According to DFT-r2SCAN, Ag2CuSiTe4 (I-42m, No. 121) (+3% uniaxial deformation along [001]) has a lowest optical phonon at the zone centre (negative if imaginary) of 47.16 cm⁻¹.

At the DFT-r2SCAN level, YRhIn2 (Cmcm, No. 63) ((100) biaxial strain, ε = -0.8%) shows a lowest optical phonon at the zone centre (negative if imaginary) of 80.38 cm⁻¹.

According to vdW-DF-cx, spinel CdIn2O4 (Fd-3m) (+1% uniaxial strain along [001]) has a lowest optical phonon at the zone centre (negative if imaginary) of 72.82 cm⁻¹.

At the DFT-PBEsol level, Cs3K2AgSb2 (R-3m, No. 166) ((0001) biaxial strain, ε = -1.5%) shows a lowest optical phonon at the zone centre (negative if imaginary) of 37.48 cm⁻¹.

At the r2SCAN+D3(BJ) level, GeO2 (I-4m2) shows a lowest optical phonon at the zone centre (negative if imaginary) of 13.74 cm⁻¹, a mean electronic relative permittivity of 2.521, a long-wavelength refractive index (mean over directions) of 1.588 and a birefringence (extraordinary less ordinary index) of -0.004. Experimentally, GeO2 (P42/mnm) has an electronic permittivity of 4.1 (in the basal plane). Experimentally, GeO2 (amorphous) has a refractive index of 1.607 (at 589 nm). Experimentally, GeO2 (hexagonal, P3121) has a size of the birefringence of 0.04.

At the DFT-PBEsol level, In3GaP3As (Pm, No. 6) (external pressure of 4 GPa) shows a lowest optical phonon at the zone centre (negative if imaginary) of 46.80 cm⁻¹.

According to DFT-r2SCAN, AgCNS (Pnnm, No. 58) has a lowest optical phonon at the zone centre (negative if imaginary) of 12.95 cm⁻¹.

According to PET-MAD-S 1.6 (machine-learned potential), Sr3Hf3Sb2P4 (P-1, No. 2) (with the lattice vectors of Ba3Hf3Sb2P4) has a lowest optical phonon at the zone centre (negative if imaginary) of 55.51 cm⁻¹.

At the DFT-PBEsol level, CdTiN2 (R-3m, No. 166) shows a lowest optical phonon at the zone centre (negative if imaginary) of -166.2 cm⁻¹.

At the HISS+SOC level, TaPd2Al (P4/mmm, No. 123) (ε_biax = +2% in the (001) plane, all other strains zero) shows a lowest optical phonon at the zone centre (negative if imaginary) of 110.0 cm⁻¹.

At the MACE-MPA-0 (machine-learned potential) level, TaFeRh2 (P4/mmm, No. 123) shows a lowest optical phonon at the zone centre (negative if imaginary) of 105.6 cm⁻¹.

At the DFT-HSE06 level, Y2ZnIn (Amm2) shows a lowest optical phonon at the zone centre (negative if imaginary) of 95.00 cm⁻¹.

At the PET-OMat-S+D3(BJ) (machine-learned potential) level, RuO4 (I-42m, No. 121) (external pressure of 6 GPa) shows a lowest optical phonon at the zone centre (negative if imaginary) of 161.0 cm⁻¹.

At the PET-MAD-S 1.6+D3(BJ) (machine-learned potential) level, TiPtS2Se2 (Cm, No. 8) shows a lowest optical phonon at the zone centre (negative if imaginary) of 69.62 cm⁻¹, a mean lattice thermal conductivity at 300 K of 8.729 W/(m K) and a mean lattice thermal conductivity at 300 K with a single isotope of each element of 8.830 W/(m K).

At the DFT-r2SCAN level, Al2PSb (Pmc2_1, No. 26) ((001) biaxial strain, ε = -1%) shows a lowest optical phonon at the zone centre (negative if imaginary) of 57.19 cm⁻¹, a mean lattice thermal conductivity at 300 K of 33.57 W/(m K) and a mean lattice thermal conductivity at 300 K with a single isotope of each element of 34.12 W/(m K).

According to DFT-HSE06, MoCr7 (I4/mmm, No. 139) ((001) biaxial strain, ε = -2%) has a lowest optical phonon at the zone centre (negative if imaginary) of -53.64 cm⁻¹.